First-principles data

| crystal | space group | case | experiment | functional | remark | result |
|---|---|---|---|---|---|---|
| TaNb₄N₅ | C2/m, #12 | at a pressure of 5 GPa | - | MACE-MPA-0 (machine-learned potential) | - | volume 11.0 Å³/atom |
| InGa₂AlO₆ | R3, #146 | under biaxial strain of +1% in the (0001) plane | - | PW91 | - | mean electron mass 0.22 m_e |
| CaZn₂Sb₂ | P3̄m1, #164 | at a pressure of 2 GPa | CaZn2Sb2 (P-3m1) at ambient pressure: volume 25.50 Å³/atom (diffraction) | DFT (r2SCAN) | - | volume 24.6 Å³/atom |
| NbTi₃O₈ | P2/m, #10 | under biaxial strain of +1% in the (010) plane | - | DFT (PBEsol) | - | lattice constant a 4.704 Å; lattice constant b 2.933 Å; lattice constant c 9.415 Å; density 4.660 g/cm³; mean distance to the nearest neighbour 1.968 Å; shortest distance from Ti to its first shell of neighbours 1.931 Å |
| zincblende ZnO | - | under biaxial strain of -1% in the (111) plane | unstrained ZnO (zinc blende, F-43m): band gap 3.27 eV | hybrid DFT (HSE06) | - | calculated smallest direct gap 2.311 eV |
| WMoS₆ | Amm2, #38 | under biaxial strain of +4.5% in the (001) plane | - | GFN1-xTB (tight binding) | doubtful: it relaxed to a cell whose proportions differ from the given one's by over 8% | volume 21.9 Å³/atom |
| MoTaAs3 | C2/m | - | - | PW91 | - | density of states within about 0.2 eV of the Fermi level 0.427 states/eV per atom |
| Cd₄SSeTe₂ | Pm, #6 | under biaxial strain of -2.4% in the (001) plane | - | optB88-vdW | - | volume 31.5 Å³/atom |
| HgAsNI2 | Amm2 | at 3 GPa | - | rev-vdW-DF2 | - | volume 27.4 Å³/atom |
| ScYAl₂O₆ | P3̄m1, #164 | under biaxial strain of -3% in the (0001) plane | - | DFT (LDA) | - | hole mass (harmonic mean over directions) 1.188 m_e |
| Te | Pm-3m | -3% uniaxial strain along [110], other dimensions held | unstrained Te (trigonal): band gap 0.33 eV (thermal gap) | rSCAN | - | calculated band gap 0.00 eV |
| HfTiSnSiO8 | I-4m2 | at 8 GPa | - | DFT (PBEsol) | - | volume 10.9 Å³/atom |
| Ba₂FeTaO₆ | P4/mmm, #123 | [110] axis strained uniaxially by -4.5% | - | CHGNet 0.3.0 (machine-learned potential) | not the ground state | energy relative to the unstrained cell 16.78 meV/atom; uniaxial stress, positive in tension -8.614 GPa |
| GeSe | - | atomically thin sheet, +1.5% uniaxial strain along the shortest lattice vector | - | PET-OMat-S (machine-learned potential) | - | energy relative to the unstrained cell 0.741 meV/atom; uniaxial stress, positive in tension 0.339 N/m |
| cubic Li₃Bi | - | - | - | DFT (r2SCAN) | - | volume 19.0 Å³/atom |
| tetragonal CuMnAs | - | under biaxial strain of -3% in the (001) plane | - | DFT (PBE) | - | volume 14.0 Å³/atom |